Simulation summary

Crystal; Space group; Case; measured; Theory; Remark; Result
ordered In0.6Al0.4P; Imm2; -; -; r2SCAN; doubtful; conduction-band effective mass 0.36 m_0
TaPt; Cmcm; +3% biaxial strain in the (010) plane; unstrained TaPt (phase not stated): band gap 0 eV (a metal, no gap); HSE06; -; calculated bandgap 0.0 eV
ScGa2; Cmcm; -; ScGa2 (Imma): volume 18.06 Å³/atom (diffraction); r2SCAN; -; volume 18 Å³/atom
RbSc2Cl7; Cmmm; under biaxial strain of -1.5% in the (001) plane; -; GW (G0W0 from HSE06); -; calculated bandgap 5.4 eV
WMo5; Cmmm; -; -; HSE06; doubtful: the k-mesh, or the interpolation on it, may be too coarse; electronic DOS in a window of about ±0.2 eV centered on the Fermi energy 0.434 states/eV per atom
La2InSbTe6; Cm; -; -; LDA; doubtful: the gap is so narrow that the bands may be inverted; conduction-band effective mass 0.38 m_0
lead iodide; Cmc21; -; PbI2 (P-3m1): band gap 2.4 eV (approximate); HSE06; -; calculated bandgap 2.9 eV
Mg6SeSTe4; C2/m; -; -; r2SCAN; -; calculated bandgap 1.0 eV